Within r2SCAN, ordered Ba0.5Ca0.5CO3 (space group C2) is found to have a net spin moment of 0.00 μB per atom.
Within r2SCAN+rVV10, MgMnS3 (space group Fddd) is found to have a net spin moment of 0.00 μB per atom.
K4Te3 (space group P4/mmm) was studied in r2SCAN+rVV10, where its net spin moment equals 0.00 μB per atom.
SrCo2BeSi (space group P4/nmm) was studied in r2SCAN, where its net spin moment equals 0.00 μB per atom.
MnCoGa2 (space group I4/mmm) was studied in r2SCAN, where its net spin moment equals 0.00 μB per atom. In experiments on MnCoGa2 (Fm-3m), the saturation moment per atom is 0.335 μB (5 K, magnetometry).
Within r2SCAN, LiNi2H3 (space group C2/m) is found to have a net spin moment of 0.00 μB per atom.
Cs5CoCl4F4 (space group P4/mmm) was studied in r2SCAN+U, where its net spin moment equals 0.00 μB per atom.
Within PBE, Fe7Co5Ga4 (space group P-43m) is found to have a net spin moment of 1.30 μB per atom.
uranium antimonide (space group R-3m) was studied in r2SCAN+rVV10, where its net spin moment equals 1.45 μB per atom.
Ca3Y4Te5Br8 (space group C2/m) was studied in r2SCAN, where its net spin moment equals 0.00 μB per atom.
U3B2C (space group P3m1) was studied in r2SCAN, where its net spin moment equals 0.00 μB per atom.
Within r2SCAN, TiH (space group P-3m1) is found to have a net spin moment of 0.00 μB per atom.